Simulation summary

When monoclinic Al6SbAs5 (Cm, #8) is calculated with r2SCAN, the calculated band gap is 0.3 eV. When orthorhombic W2TiMoSe8 (Pmm2, #25) (sheared by +2.25% between the [010] and [100] axes) is calculated with HSEsol+SOC, the calculated band gap is 0.0 eV. We ran mBJ on triclinic K6B2AsP3 (P1, #1) and found that its calculated band gap is 2.7 eV. When 1T-NbSe2 (uniaxial strain ∥ [1-100]: +1.5%) is calculated with r²SCAN+D3(BJ), the calculated band gap is 0.0 eV. Measurements on unstrained NbSe2 (P63/mmc) find a band gap of 0 eV (a metal, no gap). We ran HSE06 on orthorhombic CsK2Br3 (Immm, #71) (under an applied pressure of 4 GPa) and found that its calculated band gap is 6.0 eV. When orthorhombic Au2In (Cmcm, #63) is calculated with vdW-DF3-opt1, the calculated band gap is 0.0 eV. When L10 TiAl (sheared by +2.4% between the [001] and [110] axes) is calculated with SCAN, the calculated band gap is 0.0 eV. When unstrained TiAl (phase not stated) is measured, the band gap is 0 eV (metallic, no gap). When Li3H3I2ClBr3 (Cm) (+0.5% biaxial strain in the (001) plane) is calculated with AM05, the calculated band gap is 4.0 eV. We ran r²SCAN0 on powellite (CaMoO4) (uniaxial strain ∥ [110]: +3%) and found that its calculated band gap is 6.1 eV. Measurements on unstrained CaMoO4 (I41/a) find a band gap of 3.87 eV (powder, optical band gap). When TiNi3Al2 (P4/mmm) is calculated with WC, the calculated band gap is 0.0 eV. When trigonal Y2ZrIr3 (P-3m1, #164) is calculated with HSE06, the calculated band gap is 0.0 eV. We ran HSE06 on orthorhombic MnAlSn (Pnma, #62) (-0.8% (001) biaxial strain) and found that its calculated band gap is 1.8 eV. We ran HSE12s on monoclinic YScAl2N4 (C2/m, #12) (+1.2% (010) biaxial strain) and found that its calculated band gap is 2.1 eV. When orthorhombic TiPt4Al (Cmmm, #65) (+1% (001) biaxial strain) is calculated with HSE06, the calculated band gap is 0.0 eV. We ran HSE06 on orthorhombic Ti2Nb2C3N (Cmmm, #65) and found that its calculated band gap is 0.0 eV. When MgTi2O5 (Cmcm) is calculated with r²SCAN+rVV10, the calculated band gap is 3.2 eV. In experiments on it, the band gap is 3.4 eV (pseudobrookite).